Q: What does DFT-PBEsol give for CuPt-ordered In0.5Ga0.5P?
A: The volume is 22.7 Å³/atom.

Task: estimate the PBEsol0 result for a neutral Ge-on-Sn antisite in SnGeO2 in P4/nmm (32-atom cell).
Answer: calculated widest gap near the Fermi level 2.263 eV and calculated gap between filled and empty levels 2.263 eV

Q: What does DFT-PBEsol give for a substitutional Ca impurity at the La site in rock salt LaSb (site fraction 1/16) (remark: doubtful)?
A: The density of states within about 0.4 eV of the Fermi level is 0.253 states/eV per atom.

Q: What does DFT-PBEsol give for the neutral Ge vacancy (site 2 of 3) in trigonal ordered Sn0.5Ge0.5 in #156 (germanium-rich, 24 atoms/cell) (remark: doubtful)?
A: The formation energy is 0.55 eV.

Task: estimate the MEAM (force field) result for neutral interstitial Ir in fcc Ir (27-atom host supercell, chemical potentials taken from the elemental phases).
Answer: formation energy 18.35 eV

Q: What does DFT-r2SCAN give for the (100) perovskite MgNaF3 surface in #62 (8.2-Å-thick slab) (remark: doubtful: it includes the strain energy of another functional's geometry)?
A: The surface energy is 0.81 J/m2.

Q: What does DFT (LDA) give for a substitutional Sn impurity at the Si site (site 3 of 6) in monoclinic Si6CGe5 in #8 (site fraction 1/18)?
A: The density of states within about 0.4 eV of the Fermi level is 0.103 states/eV per atom.

Task: estimate the DFT-r2SCAN result for the (001) monoclinic ordered CoGe0.5Si0.5 surface in #4 (9.0-Å-thick slab).
Answer: work function 4.59 eV

Task: estimate the DFT (LDA) result for the (10-10) face of melonite (NiTe2) (16.6-Å-thick slab) (remark: doubtful).
Answer: density of states within about 0.2 eV of the Fermi level 0.610 states/eV per atom

Q: What does DFT-PBEsol give for a substitutional W impurity at the Ti site in rhombohedral SiTiN2 in #166 (site fraction 1/7)?
A: The density of states within about 0.4 eV of the Fermi level is 0.251 states/eV per atom.

Task: estimate the DFT-HSE06 result for the (100) surface of Al3PAs2 in I-4m2 (9.9 Å film).
Answer: calculated band gap 1.43 eV

Task: estimate the DFT-PBE result for the (111) fcc Al surface (7.0-Å-thick slab).
Answer: surface energy 0.85 J/m2
Experimentally, Al (Fm-3m) has a mean surface energy of 0.98 J/m² (crystal-vapor).

Q: What does BLYP give for the (010) orthorhombic WP2 surface (11.1-Å-thick slab)?
A: The surface energy is 0.96 J/m2.

Q: What does DFT-PBEsol give for monoclinic ordered Mg0.8Zn0.2O in #12?
A: The volume is 9.4 Å³/atom.

Task: estimate the vdW-DF-cx result for the (11-20) rhombohedral CrLiSSe surface in #160 (7.2-Å-thick slab).
Answer: net magnetic moment 0.75 μB/atom

Task: estimate the DFT-r2SCAN result for Ir4Cd in R-3m.
Answer: density of states within about 0.2 eV of the Fermi level 0.881 states/eV per atom

Task: estimate the PET-OMat-S (machine-learned potential) result for neutral Ge on the Zn site in chalcopyrite-type ZnGeP2 (32-atom host supercell, chemical potentials taken from the elemental phases).
Answer: formation energy 1.64 eV

Task: estimate the r2SCAN+D3(BJ) result for a sheet of γ-InSe in R3m (3 layers).
Answer: electron affinity 4.50 eV
Measurements on InSe (layered, R3m) find an electron affinity of 4.45 eV (few layers).

Q: What does PET-OMat-S (machine-learned potential) give for neutral Ge on the Pb site in orthorhombic PbGeO4 in #31 (24-atom host supercell, chemical potentials taken from the elemental phases)?
A: The formation energy is -2.18 eV.

Q: What does DFT-r2SCAN give for the (110) orthorhombic NiPdSi2 surface in #25 (4.6-Å-thick slab)?
A: The density of states within about 0.2 eV of the Fermi level is 0.258 states/eV per atom.

Q: What does DFT-r2SCAN give for a thin film exposing the (110) face of K2SiF6 (thickness ≈ 12 Å, H substituted for the outermost F)?
A: The ionization energy is 6.19 eV.

Task: estimate the SCAN result for cubic ordered Sc0.25In0.75N in #215.
Answer: volume 15.3 Å³/atom

Task: estimate the rVV10 result for a freestanding sheet of monoclinic PtMoS3Se in #6 (1 layer thick).
Answer: largest spin moment on one atom 0.000 μB

Task: estimate the MACE-MPA-0 (machine-learned potential) result for the (001) body-centered tetragonal In surface (10.8-Å-thick slab) (remark: doubtful).
Answer: surface energy 0.36 J/m2
Experimentally, In (I4/mmm) has a mean surface energy of 0.63 J/m² (generally measured just below melting point).

Q: What does optB88-vdW give for the (100) surface of Sr2Pb3 in P4/mbm (12.6 Å film)?
A: The density of states within about 0.2 eV of the Fermi level is 0.569 states/eV per atom.

Q: What does PBE+D4 give for CuPt-ordered InP0.5As0.5 (remark: doubtful: the gap is so narrow that the bands may be crossed or inverted)?
A: The calculated smallest direct gap is 0.120 eV.

Task: estimate the PBEsol+D3(BJ) result for a freestanding sheet of rhombohedral InSbSeTe2 in #160 (1 layer thick).
Answer: calculated band gap 0.21 eV

Task: estimate the SevenNet-0 (machine-learned potential) result for CsKPbO3 in P21/m.
Answer: bulk modulus 30 GPa

Task: estimate the DFT-PBEsol result for the (010) orthorhombic NbAlO4 surface in #60 (16.9-Å-thick slab).
Answer: electron affinity 4.15 eV

Q: What does DFT (LDA) give for rhombohedral ZrTiNTe2 in #160?
A: The formation energy is -1.26 eV/atom.

Q: What does WC give for the (111) cubic Al3Cu surface in #221 (4.5-Å-thick slab) (remark: doubtful: it includes the strain energy of another functional's geometry)?
A: The surface energy is 0.94 J/m2.

Task: estimate the DFT-PBE result for the (11-20) rhombohedral Sr2OS surface in #166 (4.0-Å-thick slab).
Answer: electron affinity 1.94 eV